Computed values

manganese tetraboride (No. 71), (001)-plane biaxial strain: +1.5%
functional: r2SCAN
magnetic moment: 0.13 μB/atom

WMo5N3 (P3m1), +3% biaxial strain in the (0001) plane
functional: HSE06
density of states within about 0.2 eV of the Fermi level: 0.460 states/eV per atom
energy relative to the unstrained cell: 39.33 meV/atom
mean in-plane stress, positive in tension: 15.53 GPa

TaCu (No. 166)
functional: PET-MAD-S 1.6 (machine-learned potential)
bulk modulus: 141 GPa

PdLi$_{8}$ (No. 139)
functional: r2SCAN
density: 1.722 g/cm³

Sn$_{3}$Mg$_{2}$Se$_{2}$Te$_{3}$ (No. 71), (001)-plane biaxial strain: +1.5%
functional: r2SCAN
theoretical band gap: 0.60 eV

TiMnFePt (No. 47)
functional: PBEsol
bulk modulus: 178 GPa

Ca$_{2}$AgAuAs$_{2}$ (No. 187)
functional: MACE-MPA-0 (machine-learned potential)
volume: 22.7 Å³/atom

LiAgCrO4 (I-4), +1.2% uniaxial strain along [001]
functional: LDA
energy relative to the unstrained cell: 0.118 meV/atom
uniaxial stress, positive in tension: 0.237 GPa

Ag$_{7}$Pb$_{3}$ (No. 12)
functional: r2SCAN
volume: 20.8 Å³/atom

Mn$_{2}$NiIn$_{3}$ (No. 123)
functional: LAK
density of states within about 0.2 eV of the Fermi level: 0.494 states/eV per atom
spin polarisation near the Fermi level: -35.40 %
largest spin moment on one atom: 3.625 μB

Au4Ga3Sb (I4/mmm)
functional: BEEF-vdW
theoretical band gap: 0.00 eV

Mg2HfGeO6 (R3), R3 order with 23% unlike pairs
functional: SCAN
remark: doubtful: it includes the strain energy of another functional's geometry
energy relative to the R3 order with 46% unlike pairs: 67.95 meV/atom

Nb$_{5}$CrMn$_{4}$ (No. 123)
functional: PBEsol
lattice constant a: 3.035 Å
lattice constant c: 15.19 Å
density: 8.739 g/cm³
mean distance to the nearest neighbour: 2.625 Å
shortest distance from Cr to its first shell of neighbours: 2.636 Å
longest distance from Cr to its first shell of neighbours: 2.636 Å

carbon bisulfide (No. 136), at 3 gigapascals
functional: HSE06+D3
volume: 21.9 Å³/atom

C$_{4}$H$_{6}$I$_{2}$N$_{2}$Zn (No. 63), at 2 gigapascals
functional: HSE06+D3(BJ)
volume: 14.5 Å³/atom
expt.: C4H6I2N2Zn (Cmcm) at ambient pressure: volume 17.37 Å³/atom (220 K, diffraction)

ScVTa$_{2}$O$_{8}$ (No. 3), (001)-plane biaxial strain: +1.5%
functional: r2SCAN
longest distance from O to its first shell of neighbours: 2.170 Å
strain normal to the (001) plane: -1.322 %